Calculated properties

Ta2MnIr2NiZn2 in P-4m2, tetragonal by r²SCAN → formation energy -0.4 eV per atom
RbMnSb in P4/nmm, tetragonal, cell parameters taken from RbMnBi by LDA → calculated minimum direct band gap 0.669 eV
Hf2SnS4Se2 in P3m1, trigonal, biaxial ε∥ = +1.5%, (0001) plane by TASK → optical absorption threshold at 10 per micron 2.734 eV, spectral reflectance at 589 nm 23.88 %, n at 589 nm 2.912, imaginary part of the refractive index at 589 nm 0.005, n at 193 nm 2.430, imaginary part of the refractive index at 193 nm 1.728
Ti4CoAl3 in Cm, -1% biaxial strain in the (001) plane by HSE → calculated band gap 0.0 eV
MgSc2N in P6_3/mmc, hexagonal, biaxial ε∥ = -1.5%, (0001) plane by r²SCAN → average volume per atom 17 Å³/atom
SO2 (sulfur(IV) oxide) in Fm-3m, cubic by r2SCAN+rVV10 → total energy with respect to the Aea2 structure 1650 meV per atom
Gd2Pt5Si2 in P4/mmm by HSE → lowest zone-center optical phonon frequency (negative if imaginary) 71.68 1/cm
MgTi3Ir4 in R-3m, rhombohedral by HSE → lowest zone-center optical phonon frequency (negative if imaginary) -54.11 1/cm
Pb4SSe2Te in R3m, rhombohedral by HSE → calculated minimum direct band gap 0.912 eV
Sc2C (discandium carbide) in P-3m1, trigonal, biaxial ε∥ = -0.75%, (0001) plane by CHGNet 0.3.0 (machine-learned potential) → average volume per atom 18 Å³/atom
NaBaTiBiO6 in F-43m, cubic, biaxial ε∥ = -0.5%, (001) plane by BLYP (remark: doubtful) → CBM effective mass 0.35 m_0
CV2 in Pbcn, orthorhombic, P = 5 GPa by GGA-PBEsol → average volume per atom 10 Å³/atom [lab value: CV2 (Pbcn) at ambient pressure: volume 10.99 Å³/atom (diffraction)]
ScOI in C2/m, -2% biaxial strain in the (100) plane by HSE06+D3 → longest center-to-vertex distance in the I coordination polyhedron 4.370 Å, out-of-plane strain normal to (100) 1.038 %
AgF2 (silver difluoride) in Immm, orthorhombic, biaxial ε∥ = +3%, (010) plane by r2SCAN+D3(BJ) → unit-cell edge length a 3.515 Å, cell parameter along the c axis 5.601 Å, density 5.795 g cm⁻³, average nearest-neighbour interatomic distance 2.148 Å, shortest bond length from Ag to its first coordination sphere 2.148 Å, longest center-to-vertex distance in the Ag coordination polyhedron 2.148 Å [lab value: unstrained AgF2 (orthorhombic, Pbca): density 5.942 g/cm³]
Cd2PtSn in Cmc2_1, orthorhombic, under uniaxial strain of +0.5% in the [001] direction by r²SCAN → DOS within ~0.2 eV of EF 0.330 states/eV per atom, ΔE vs. the undeformed cell 0.077 meV per atom, axial stress under uniaxial loading (tensile positive) 0.355 GPa
Ni2GaSnAl in Cm by mBEEF (remark: doubtful: it includes the strain energy of another functional's geometry) → total energy with respect to the P2/m-ordered phase -13.79 meV per atom